Compound  Space group  System  Method  Mean atomic volume [A^3/atom]  expt.
ThCu4Hg  #216  -  DFT-r2SCAN  16.2  -
La3YO6  #8  -  DFT-r2SCAN  16.1  -
HP3-silicon disulfide  -  -  DFT-r2SCAN  22.4  volume 21.34 Å³/atom (diffraction)
LiIr3  #194  -  DFT-r2SCAN  13.5  LiIr3 (Imm2): volume 13.57 Å³/atom (diffraction)
SnGeS4  I-4  -  DFT-r2SCAN  26.5  -
Li3Ca2SbO6  #12  -  DFT-r2SCAN  11.6  -
ZrNiP2  #129  -  DFT-r2SCAN  14.5  -
ZrMn4Ni15  #123  -  DFT-r2SCAN  11.5  -
Fe2Ti2O7  C2/m  -  r2SCAN+U  12.3  -
Sc5Te3  #193  -  DFT-r2SCAN  22.7  -
chromium arsenate  #62  -  r2SCAN+U  11.2  -
Zr3S4  #38  -  DFT-r2SCAN  20.0  -
Ti4Cu2O  Fd-3m  -  DFT-r2SCAN  13.2  volume 13.35 Å³/atom (diffraction)
AgMg2GaTe4  #121  -  r2SCAN+rVV10  31.8  -
Mn3Pd7  #12  -  DFT-r2SCAN  14.9  -
AgCuHgSnS4  #82  -  r2SCAN+rVV10  22.6  -
Ce3As2N2  C2/m  -  DFT-r2SCAN  20.9  -
Cu3Ag  #129  -  DFT-r2SCAN  12.9  -
WC-type vanadium nitride  -  -  DFT-r2SCAN  8.5  VN (Fm-3m): volume 8.82 Å³/atom (293 K, diffraction)
BaCd  #63  spin polarization neglected  DFT-r2SCAN  40.2  -
Al5Sb3Te3  Pmm2  -  r2SCAN+rVV10  30.6  -
Ca3Hf2O7  #63  -  DFT-r2SCAN  13.4  -
Sc3RhC4  #12  -  DFT-r2SCAN  11.6  volume 11.55 Å³/atom (diffraction)
Na8Si7O18  R-3m  -  DFT-r2SCAN  11.1  -